DFT results

Q: What does PW91 give for the (100) face of monoclinic Li4NiPdAs4 (C2/m) (18.9 Å film)?
A: The theoretical VBM–CBM gap is 0.0 eV.

Task: estimate the r2SCAN result for trigonal CaMg2N2 (calcium magnesium nitride) (P-3m1).
Answer: theoretical VBM–CBM gap 2.8 eV
Experiment gives it a band gap of 3.2 eV (trigonal P-3m1, powder, 300 K, diffuse reflectance).

Task: estimate the PBE result for the (100) face of orthorhombic HInO2 (Pmn2_1) (11.7 Å film).
Answer: theoretical VBM–CBM gap 1.5 eV
In experiments on HInO2 (Pmn21), the optical gap is 3.7 eV (at an unstated temperature, by diffuse reflectance, on a powder).

Task: estimate the HSE06 result for the (11-20) face of rhombohedral ordered Mg0.5Cd0.5S0.5Te0.5 (R3m) (8.6 Å film).
Answer: theoretical VBM–CBM gap 2.8 eV

Task: estimate the PBEsol result for the (10-10) face of trigonal ordered CuIn0.5Al0.5O2 (P-3m1) (10.6 Å film).
Answer: theoretical VBM–CBM gap 0.5 eV

Q: What does PBEsol+U give for γ-copper monoiodide (F-43m)?
A: The theoretical VBM–CBM gap is 1.9 eV.
When it is measured, the band gap is 2.95 eV (298 K).

Q: What does PBE0@PBE give for a sheet of WSTe (R3m) (2 layers)?
A: The theoretical VBM–CBM gap is 1.2 eV.

Task: estimate the r2SCAN result for the (11-20) face of anti-CdCl2-type yttrium hypocarbide (9.0 Å film).
Answer: theoretical VBM–CBM gap 0.0 eV
When bulk Y2C (R-3m) is measured, the band gap is 0 eV (metallic, no gap).